{"formula": "LiPd2Sn", "sg": "Fm-3m", "xc": "BEEF-vdW", "mean atomic volume [Å³ per atom]": 16.4, "experimental value": "volume 15.36 Å³/atom (diffraction)"}
{"formula": "rhombohedral bismuth telluride", "xc": "rev-vdW-DF2", "mean atomic volume [Å³ per atom]": 36.0, "experimental value": "volume 33.95 Å³/atom (diffraction)"}